Computed values

DFT (r2SCAN) run on Nb4MnLi3O12 (P1) finished: net moment = 0.20 μB/atom
r2SCAN+rVV10 run on AlLa3O6 (Cmc21), (1 1 0) facet, atoms: as cut finished: semilocal ionisation energy = 5.58 eV, semilocal electron affinity = 0.90 eV
DD-RSH-CAM with spin-orbit coupling run on MgZn3O4 (Cm) finished: calculated band gap = 4.72 eV; vs measured: MgZn3O4 (alloy, P63mc): band gap 3.83 eV (film, optical absorption)
DFT (r2SCAN) run on Ni13La3B2 (P6/mmm) finished: density = 8.36 g/cm³, energy above competing phases = 5 meV/atom, cohesive energy = 5.03 eV/atom, states at Fermi level = 0.47 per eV per atom
hybrid DFT (HSE06) run on Ba3SeO6 (C2/m) finished: calculated least direct gap = 4.62 eV, calculated band gap with spin-orbit coupling = 4.54 eV
r2SCAN+rVV10 run on CuRh2Sb (Fm-3m) finished: plasma frequency along a = 5.11 eV, plasma frequency along b = 5.11 eV, plasma frequency along c = 5.11 eV, highest plasma frequency of any direction = 5.11 eV
RPBE run on Ni3PrGe2 (P6/mmm), (20-21) facet, slab: large finished: adsorption energy of H by RPBE = -0.48 eV, adsorption energy of S by RPBE = -1.98 eV, adsorption energy of H less that of S by RPBE = 1.50 eV
DFT (r2SCAN) run on hexagonal SnFe3 finished: energy of formation = 0.07 eV/atom
HSE06+D3 run on In2CuLiSe4 (I-4) finished: net moment = 0.00 μB/atom
DFT (r2SCAN) run on Sn2CdMgAs4 (I-4), (1 0 1) facet (remark: may be polar) finished: surface energy = 0.73 J/m2
DFT (r2SCAN) run on Zn4Pt4Gd3 (Immm) finished: shear modulus = 29 GPa, Young's modulus = 80 GPa
DFT-PBEsol run on AgFe64Si63 (Pm-3m) finished: density = 6.91 g/cm³, energy above competing phases = 21 meV/atom, states at Fermi level = 0.12 per eV per atom
r2SCANh run on BiSr3N (Pm-3m) finished: calculated band gap = 1.07 eV; vs measured: band gap 0.89 eV (powder, diffuse reflectance)
DFT (r2SCAN) run on Al2Zr5C3 (R-3m), (0001) facet finished: surface energy = 1.88 J/m2
DFT (r2SCAN) run on Cs2CdFeC6N6 (Fm-3m) finished: energy of formation = -0.19 eV/atom
DFT (r2SCAN) run on Nb2C (P-3m1), isolated Pb solute atom finished: heat of solution of Pb on Nb's site = 3.44 eV, heat of solution of Pb on Nb's site at saturation = 3.44 eV, change of volume by one atom of Pb on Nb's site = 5.3 Å³, binding energy of Pb on Nb's site with a vacancy = 1.84 eV
HSEsol run on CaAl2O4 (P21/c) finished: volume = 12.2 Å³/atom; vs measured: volume 12.76 Å³/atom (diffraction)
r2SCAN0 run on Ba23Sr8AgO32 (P4/mmm) (remark: the magnetic order is undecided) finished: net moment = 0.02 μB/atom
DFT (r2SCAN) run on Ti7Sn4 (Pm) finished: largest atomic moment = 1.18 μB, magnetisation = 0.14 T, size of the spin polarisation at Fermi level = 0.00 %, lead of parallel spins over the best other order = 18 meV per magnetic atom
optB86b-vdW run on Bi2AgRbO4 (C2/m) finished: density = 6.88 g/cm³, energy above competing phases = 30 meV/atom
r2SCAN+rVV10 run on L21 FeRu2Si finished: volume = 12.6 Å³/atom
DFT (r2SCAN) run on PbO (P4/nmm) finished: density = 8.74 g/cm³, energy above competing phases = -196 meV/atom, cohesive energy = 4.08 eV/atom; vs measured: density 9.36 g/cm³ (litharge), cohesive energy 3.4214 eV per atom (red, 0 K)
r2SCAN+rVV10 run on Hg3SeS2 (C2) finished: volume = 24.6 Å³/atom
DFT (r2SCAN) run on Sn4Cu15 (I-43d) finished: density = 9.04 g/cm³, energy above competing phases = 58 meV/atom, cohesive energy = 3.70 eV/atom, states at Fermi level = 0.18 per eV per atom
DFT (r2SCAN) run on Na2O (Fm-3m) finished: bulk modulus = 53 GPa; vs measured: bulk modulus 55.6 GPa (synchrotron powder X-ray diffraction in a diamond anvil cell)
DFT (r2SCAN) run on Ga26AuAs27 (F-43m) finished: shear modulus = 38 GPa, Young's modulus = 96 GPa
DFT (r2SCAN) run on Zr3C2Bi (P63/mmc) finished: net moment = 0.00 μB/atom
DFT (r2SCAN) run on BiGeTe3 (R-3) finished: volume = 35.7 Å³/atom
r2SCANh run on TaSn16Ca7O32 (P1) (remark: the magnetic order is undecided) finished: net moment = 0.02 μB/atom
r2SCAN, from the Fermi surface run on Ir3ReLu2 (P63/mmc) finished: mean plasma frequency = 4.18 eV
DFT (r2SCAN) run on Sc4O (Cmce) finished: bulk modulus = 80 GPa
DFT (r2SCAN) run on Ti2CeO6 (C2/m) finished: calculated band gap = 2.24 eV; vs measured: band gap 2.7 eV